Simulation summary

Ti2AlN MAX phase
functional: rVV10
longitudinal speed of sound: 8.58 km/s
transverse speed of sound: 5.27 km/s
Debye temperature: 729 K
expt.: longitudinal speed of sound 8553 m/s (211 MAX phase), transverse speed of sound 5.1 km/s (polycrystal, ultrasonic pulse echo), Debye temperature 692 K (211 MAX phase, calorimetric)

Li2B4O7 (No. 110)
functional: r2SCAN
volume: 9.0 Å³/atom
expt.: volume 8.89 Å³/atom (diffraction)

cubic SrF2 (No. 225)
functional: BLYP
bulk modulus: 62 GPa
expt.: bulk modulus 70.6 GPa (260 K, from single-crystal elastic constants)

orthorhombic LaFeO3 (Pnma)
functional: r²SCAN+rVV10
lattice constant a: 5.552 Å
lattice constant b: 7.826 Å
lattice constant c: 5.534 Å
expt.: a = 5.562, b = 7.852, c = 5.554 Å (powder XRD, on the paper's own axes)

tetragonal BaC2 (I4/mmm)
functional: HSEsol
lattice constant a: 4.322 Å
lattice constant c: 7.167 Å
expt.: a = 4.4, c = 7.06 Å (C11 type)

Cs2HgCl4 (Pnma)
functional: HSE06
lattice constant a: 9.957 Å
lattice constant b: 7.745 Å
lattice constant c: 14.046 Å
expt.: a = 9.82, b = 7.607, c = 13.422 Å (orthorhombic, 300 K, powder XRD, on the paper's own axes)

B2 ScIr
functional: vdW-DF2
net moment: 0.00 μB/atom

transjordanite (Ni2P)
functional: LAK
energy of formation: -0.40 eV/atom
expt.: formation enthalpy -44 kcal/mol, or -0.636 eV/atom (298 K)

CeAl2 (Fd-3m)
functional: HSE06+D3
lattice constant a: 7.930 Å
expt.: a = 8.066 Å (single crystal, X-ray powder diffraction)

delafossite CoPdO2
functional: r²SCAN0, Reuss's bound, as under hydrostatic pressure
bulk modulus: 240 GPa
expt.: bulk modulus 224 GPa (delafossite, 3rd-order Birch-Murnaghan fit, high-pressure XRD)

orthorhombic perovskite NaMgF3
functional: RPBE
isotropic shear modulus: 37.6 GPa
isotropic Young's modulus: 93.2 GPa
isotropic Poisson's ratio: 0.239
elastic constant C11: 113 GPa
elastic constant C12: 34.9 GPa
elastic constant C13: 36.9 GPa
expt.: shear modulus 46.7 GPa (single crystal, Brillouin spectroscopy)

1T-TiSe2
functional: revPBE+D3
lattice constant a: 3.453 Å
lattice constant c: 5.727 Å
expt.: a = 3.535 Å (CdI2 type)